Calculated properties

crystal, symmetry, case, experimental value, theory, volume [Å^3/atom]
zinc-blende AlAs, No. 216, -, volume 22.67 Å³/atom (diffraction), GFN1-xTB (tight binding), 21.7
Ga3B3N5As, No. 156, -, -, rev-vdW-DF2, 10.1
ordered W0.5Mo1.5N, No. 25, -, -, r2SCAN, 12.0
Ca3ZnF8, Cmmm, -, -, PBEsol, 14.6
AlGaO3, No. 148, -3% biaxial strain in the (0001) plane, -, PBEsol, 8.8
TiNbO4, No. 65, -, -, MACE-MPA-0 (machine-learned potential), 11.5
PbGe7, Pmm2, -, -, PBE, 26.3
AgNO3, No. 160, -, AgNO3 (Pbca): volume 12.97 Å³/atom (diffraction), PBE, 13.6
La3Al3N2O6, No. 8, -3% uniaxial strain along [010], -, MACE-MPA-0 (machine-learned potential), 15.2
PbAl2ZrO6, No. 121, -, -, PBEsol, 10.3
Pt2NiCu9, No. 123, -, -, PET-OMAD-S (machine-learned potential), 11.9
HfW2TiO8, Cmm2, -1.5% biaxial strain in the (001) plane, -, revPBE, 11.7
marcasite FeS2, Pnnm, -, volume 13.61 Å³/atom (diffraction), PBE, 13.7
FeB, No. 141, -, "FeB (Pnma): volume 8.23 Å³/atom (300 K, diffraction)", PBE, 8.0
Co4HfNbSi4, No. 65, -, -, PET-OMat-S (machine-learned potential), 13.1
TiSn2SiO8, P3m1, at 4 GPa, -, PET-MAD-S 1.6+D3(BJ) (machine-learned potential), 23.3
Ga4As3Bi, P-4m2, -, -, GFN1-xTB (tight binding), 27.1
AlBNSb, No. 160, -, -, PBEsol, 14.4
Nb3Mo4, No. 12, -, -, r2SCAN, 16.6
Pb2ZrNbO6, P4/mmm, -1% biaxial strain in the (001) plane, -, PBEsol, 13.5
Pd2Ni2GeSi3, No. 6, -, -, PBEsol, 13.6
C16 Zr2Ni, -, -0.8% biaxial strain in the (001) plane, unstrained Zr2Ni (I4/mcm): volume 18.32 Å³/atom (diffraction), EAM (force field), 17.7
WMoS2Se2, No. 6, +3% biaxial strain in the (001) plane, -, PET-OMat-S+D3(BJ) (machine-learned potential), 19.4
GaAlAsSb, No. 160, +2% biaxial strain in the (10-10) plane, -, PET-MAD-S 1.6 (machine-learned potential), 26.6